Computed values

V₆Na₃N₁₁ (#100), -1% [100] uniaxial strain
functional: r2SCAN meta-GGA
CBM effective mass: 1.63 m_e

Al₂Ga₃Sb₅ (#44)
functional: PBE+D3
remark: doubtful: it includes the strain energy of another functional's geometry
E_f: -0.16 eV per atom

GaBi₂ScO₆ (#148)
functional: DFT (PBEsol)
static dielectric constant: 55.7

B1 lead sulphide, +1.5% [110] uniaxial strain
functional: DFT (PBEsol)
theoretical band gap: 0.30 eV
experiment: unstrained PbS (Fm-3m): band gap = 0.39 eV (300 K)

V₂ErYO₈ (#82), +3% (001) biaxial strain
functional: DFT (PBEsol)
magnetic moment per atom: 0.25 μB/atom

CuTa (#166)
functional: DFT (PBE)
E_f: 0.27 eV per atom

SiC₃ (#25), pressurized to 2 GPa
functional: DFT-LDA
electronic density of states near the Fermi level (within about 0.2 eV): 0.053 states/eV per atom

RuCo5 (P2/m), +1% uniaxial strain along [010]
functional: SevenNet-0 (machine-learned potential)
average volume per atom: 11.3 A^3/atom

1T-palladium ditelluride, -2% (0001) biaxial strain
functional: MACE-MPA-0 (machine-learned potential)
ΔE vs. the undeformed cell: 6.341 meV atom⁻¹
average in-plane stress (tensile positive): -1.997 GPa

ZrCu₂P₂ (#164), +2.4% [0001] uniaxial strain, lateral dimensions fixed
functional: DFT (PBE)
electronic density of states near the Fermi level (within about 0.2 eV): 0.153 states/eV per atom

ilmenite-type magnesium metastannate (#148)
functional: DFT-LDA
theoretical direct gap Eg,dir: 2.907 eV

NiFeZnO₄ (#74)
functional: DFT (PBE)
electronic density of states near the Fermi level (within about 0.4 eV): 0.441 states/eV per atom
maximum atom-resolved spin moment: 1.299 Bohr magnetons

gallium(III) nitride (GaN)
functional: PBE+D3
remark: without LO-TO splitting
maximum zone-center phonon frequency (no LO-TO splitting): 693 1/cm
experiment: highest zone-centre phonon = 692 cm⁻¹ (300 K, inelastic x-ray scattering)

InBSb₂ (#156), -1.6% (112̄0) biaxial strain
functional: DFT (PBEsol)
average Fermi velocity: 4.527 10⁵ m/s
ΔE vs. the undeformed cell: 3.523 meV atom⁻¹
average in-plane stress (tensile positive): -1.397 GPa

ZrTiTe₄ (#10), pressurized to 4 GPa
functional: DFT-LDA
electronic density of states near the Fermi level (within about 0.2 eV): 0.387 states/eV per atom

Ni₂Pt₃CoFe₂ (#47)
functional: LAK
magnetic moment per atom: 1.40 μB/atom

Hf2Si3C5 (P3m1), +3% biaxial strain in the (11-20) plane
functional: HSE06@PBE
theoretical direct gap Eg,dir: 1.858 eV

Na2O (Pnma), +1% uniaxial strain along [100]
functional: DFT (PBE)
CBM effective mass: 0.30 m_e

Ga3PAs2 (P3m1), P3m1 order with 33% unlike pairs
functional: GFN1-xTB (tight binding)
average volume per atom: 23.4 A^3/atom

Cu₂Cr₆CN (#225), +3.6% (111) biaxial strain
functional: DFT (PBEsol)
cell parameter a: 7.604 Å
ρ_calc: 7.051 g/cc
⟨dNN⟩: 2.039 Å
minimum first-shell coordination distance d_min of Cr: 1.891 Å
maximum first-shell bond length around chromium: 1.911 Å
ε⊥ (normal to the (111) plane): -3.852 %

AlBN2 (Pmm2)
functional: HSE06@PBE
theoretical direct gap Eg,dir: 3.828 eV

GaIn₃PSb₃ (#25), +2.25% (001) biaxial strain
functional: DFT (PBEsol)
ΔE vs. the undeformed cell: 6.312 meV atom⁻¹
average in-plane stress (tensile positive): 1.383 GPa

In3Ga5Se6S2 (P3m1), +1% biaxial strain in the (0001) plane
functional: r²SCAN+D4
theoretical direct gap Eg,dir: 1.022 eV

cesium auride (CsAu) (#221), -0.75% [111] uniaxial strain
functional: optB88-vdW
CBM effective mass: 0.22 m_e

10H-ZnS (P63mc), -3% biaxial strain in the (10-10) plane
functional: DFT (PBE)
harmonic average of the effective mass of holes over crystal directions: 0.397 m_e
ΔE vs. the undeformed cell: 15.31 meV atom⁻¹
average in-plane stress (tensile positive): -4.017 GPa
experiment: unstrained ZnS (phase not stated): hole mass = 0.59 m_e

SrV2Rh2 (Fddd)
functional: DFT (PBE)
maximum atom-resolved spin moment: 0.940 Bohr magnetons

R8 Si (R-3)
functional: PET-MAD-S 1.6 (machine-learned potential)
average volume per atom: 18.2 A^3/atom
experiment: Si (Fd-3m): volume = 20.02 Å³/atom (300 K, diffraction)

Rb2NaYF6 (Fm-3m), on the lattice of Cs2NaYF6
functional: r2SCAN meta-GGA
remark: doubtful
harmonic average of the effective mass of holes over crystal directions: 4.846 m_e

FeMnY₂O₆ (#187), pressurized to 8 GPa
functional: r2SCAN meta-GGA
remark: not the ground state
magnetic moment per atom: 0.88 μB/atom

Ru₂ClBr₅ (#38)
functional: PBE+D3(BJ)
average volume per atom: 25.4 A^3/atom

LaYO3 (P3m1), at 5 GPa
functional: DFT (PBE)
average volume per atom: 14.7 A^3/atom

WMo2ReS8 (P3m1)
functional: optB88-vdW
electronic density of states near the Fermi level (within about 0.4 eV): 0.254 states/eV per atom
spin polarisation near the Fermi level: 9.05 %
maximum atom-resolved spin moment: 0.231 Bohr magnetons